DFT results

[PET-MAD-S 1.6 (machine-learned potential)] WNb2CN2 in C2: volume = 10.8 Å³ per atom
[optB88-vdW] HfO2 in P42/nmc, +1% biaxial strain in the (001) plane: volume = 11.2 Å³ per atom [experiment: unstrained HfO2 (P21/c): volume 11.53 Å³/atom (diffraction)]
[GGA-PBE] Zn2SSe in P-4m2: static dielectric constant = 10.1
[LDA] ordered Ge0.25Sn0.75S0.75Se1.25 in P3m1: volume = 22.4 Å³ per atom
[HSE06@PBE] HfSnS4 in P-3m1: calculated smallest direct gap = 2.609 eV
[CHGNet 0.3.0+D3(BJ) (machine-learned potential)] AgBiS2 in R-3m, +3.6% uniaxial strain along [11-20], other dimensions held: energy relative to the unstrained cell = 4.545 meV/atom, uniaxial stress, positive in tension = 1.748 GPa
[rev-vdW-DF2] SnBiVTe4 in R3m: density = 6.995 g/cm³, mean distance to the nearest neighbour = 2.947 Å, lattice constant a = 4.241 Å, lattice constant c = 40.64 Å, mean distance from the V site to its 6 nearest neighbours = 2.829 Å
[GGA-PBEsol] OsSbS in P21/c: mean distance from the Os site to its 3 nearest neighbours = 2.348 Å